Benchmark for Zr3Pd4P3 (Pnma)

Volume. Calculations give 15.81 Å³/atom with r2SCAN. In the lab it is 15.64 Å³/atom (295 K, diffraction).